According to MACE-MPA-0 (a learned potential that was trained on PBE), at its own relaxed structure and not DFT's, disodium sulfite (Na2SO3) (P-3, #147) has a formation energy per atom of -1.62 eV/atom. When it is measured, the formation enthalpy is -1100.8 kJ/mol, or -1.9015 eV/atom (298 K).
According to HSE06+D3, H-phase Ti2AlN has a formation energy per atom of -1.33 eV/atom.
According to revPBE, InPS4 (I-4, #82) has a calculated band gap of 2.42 eV. Measurements on it find a band gap of 3.44 eV.
At the r2SCANh level, CsSmCdSe3 (Cmcm) (on the r2SCAN+rVV10 structure) (remark: 4f levels left out) shows a calculated band gap of 3.15 eV. Measurements on it find a band gap of 2.45 eV (single crystal, (001) face).
At the PBE0 level, Re2P (Pnma, #62) shows a V/N of 13.4 Å³ per atom. As measured, Re2P (Pnma) has a volume of 13.62 Å³/atom (diffraction).
According to r²SCAN, strontium gallate (SrGa2O4) (P21/c, #14) has a V/N of 14.3 Å³ per atom. In experiments on it, the volume is 14.42 Å³/atom (diffraction).
According to r2SCAN with independent particles and HSE06's gap, at long wavelengths, wolframite-type magnesium wolframate (structure from r2SCAN relaxation) has a refr. index of 2.10 and a n_max − n_min of 0.102. In the lab, it shows a refractive index of 2.167 (at 1064 nm, greatest principal value, prisms).
According to vdW-DF3-opt2, wurtzite MgTe (P63mc) has a V/N of 33.8 Å³ per atom. Experimentally, it has a volume of 32.42 Å³/atom (diffraction).
At the HSE06+D3 level, HoPt3 (Pm-3m, #221) shows a V/N of 16.1 Å³ per atom. When HoPt3 (Pm-3m) is measured, the volume is 16.78 Å³/atom (diffraction).
At the AM05 level, sperrylite (platinum diarsenide) shows a V/N of 17.8 Å³ per atom. As measured, it has a volume of 17.70 Å³/atom (diffraction).
At the r2SCAN+rVV10 level, tephroite (dimanganese silicate) shows a K0 of 134 GPa. Experimentally, it has a bulk modulus of 127.88 GPa (olivine, single crystal, 298 K, isothermal, Hill average of single-crystal constants, resonance).
At the r2SCAN+rVV10 level, portlandite (calcium dihydroxide) shows a calculated smallest direct band-gap energy Eg,dir of 4.91 eV.
According to HSE06, K2AgIn3Se6 (C2/c, #15) has a calculated smallest direct band-gap energy Eg,dir of 2.06 eV.
According to PBE+D3, MgFe2O4 (Imma) (remark: D3 may have made this false) has a calculated band gap of 0.00 eV.
At the PBE+D3 level, rhombohedral dibismuth tritelluride shows a K0 of 36 GPa. Experiment gives it a bulk modulus of 37.4 GPa (at room temperature).
According to PBE+D3, monoclinic nickel diphosphide (C2/c, #15) (remark: D3 may have made this false) has a calculated smallest direct band-gap energy Eg,dir of 0.22 eV. Experimentally, it has a band gap of 0.5 eV (monoclinic, polycrystal, thermal gap extrapolated to 0 K, resistivity vs temperature).
At the r2SCAN+rVV10 level, matlockite-type bismuth(III) oxyiodide shows a V/N of 24.5 Å³ per atom. When it is measured, the volume is 24.34 Å³/atom (295 K, diffraction).
At the optB88-vdW level, γ-TiAl (P4/mmm) shows a magnetization M of 0.00 μB/atom.
According to vdW-DF-cx, half-Heusler yttrium platinum antimonide has a cell length a of 6.545 Å. Measurements on YPtSb (F-43m) find a = 6.532 Å (powder).
According to HSE06+D3, cotunnite-type CaH2 (Pnma) has a cell length a of 5.772 Å, a unit-cell edge length b of 3.506 Å and a unit-cell edge length c of 6.638 Å. When it is measured, a = 5.97, b = 3.602, c = 6.834 Å (150 K, diffraction, on the paper's own axes).
At the r2SCANh level, ytterbium dititanate (Yb2Ti2O7) (Fd-3m, #227) shows a magnetization M of 0.18 μB/atom.
At the BLYP level, LaNiC2 (Amm2) shows a V/N of 14.7 Å³ per atom.
At the HSE06+D3 level, NaIn(TeO3)2 (Pbca, #61) shows a calculated band gap of 4.38 eV.
At the r2SCAN0 level, perovskite potassium trifluoromagnesate (Pm-3m, #221) (remark: of the electrons alone, at long wavelengths) shows a refr. index of 1.40 and a n_max − n_min of 0.000. As measured, KMgF3 (Pm-3m) has a refractive index of 1.404 (at 632.8 nm).